Calculated properties

orthorhombic EuCuAl4 (Cmcm)
functional: PBE+U
heat of formation: -0.27 eV/atom

monoclinic Ti2GaSeS2 (C2)
functional: DFT (PBEsol)
average nearest-neighbor distance at the 6-coordinate Ga site: 2.583 angstrom

monoclinic Al2Cu (C2/m)
functional: EAM (force field)
volume per atom: 13.5 A^3/atom
lab value: Al2Cu (I4/mcm): volume = 14.96 Å³/atom (diffraction)

CoAu2Cu (C2/m), +2% biaxial strain in the (100) plane
functional: EAM (force field)
volume per atom: 14.6 A^3/atom

hexagonal Zn4InScO7 (P63/mmc), under biaxial strain of +2% in the (0001) plane
functional: DFT (PBE)
electron band mass: 0.20 mₑ

tetragonal YAg2 (I4/mmm)
functional: DFT (PBE)
length of lattice vector a: 3.748 angstrom
unit cell dimension c: 9.263 angstrom
theoretical density: 7.774 g/cm3
mean nearest-neighbour distance: 3.045 angstrom
lab value: a = 3.701, c = 9.201 Å (MoSi2 type)

ReTe2 (P-3m1)
functional: LAK
remark: doubtful: it includes the strain energy of another functional's geometry
E − E_2H: -17.22 meV per atom

Y2NbTe2S (P-3m1), on the lattice of Y2SbTe2S
functional: DFT (r2SCAN)
mean nearest-neighbour distance: 2.885 angstrom
average nearest-neighbor distance at the 6-coordinate Nb site: 2.964 angstrom

monoclinic AgNiGe2O6 (C2/c)
functional: PBE+U
volume per atom: 12.3 A^3/atom

rhombohedral Sn3PO4F3 (R3), (0001) in-plane biaxial strain of +1%, no out-of-plane cell relaxation
functional: DFT (PBE)
electron band mass: 0.86 mₑ

rhombohedral Ge5Si3C2 (R3m), (0001) in-plane biaxial strain of +3%, no out-of-plane cell relaxation
functional: DFT (PBEsol)
remark: doubtful
strain energy per atom: 17.58 meV per atom

tetragonal TlAlBi2 (P4/mmm)
functional: DFT (PBEsol)
K_0: 36 GPa

rhombohedral AuAg2PdIn (R3m), under biaxial strain of -2.4% in the (0001) plane
functional: DFT (r2SCAN)
out-of-plane strain ε_⊥ for the (0001) orientation: 2.708 %

rhombohedral SnSi6C7 (R3m), under biaxial strain of -2% in the (0001) plane
functional: DFT (r2SCAN)
out-of-plane strain ε_⊥ for the (0001) orientation: 0.430 %

orthorhombic MgZn3O4 (Amm2), under biaxial strain of -3.6% in the (010) plane
functional: PET-MAD-S 1.6 (machine-learned potential)
volume per atom: 11.9 A^3/atom

rhombohedral CdI2 (R-3m)
functional: PBE0@PBE
calculated E_gap: 3.60 eV
lab value: CdI2 (phase not stated): band gap = 3.1 eV (bulk)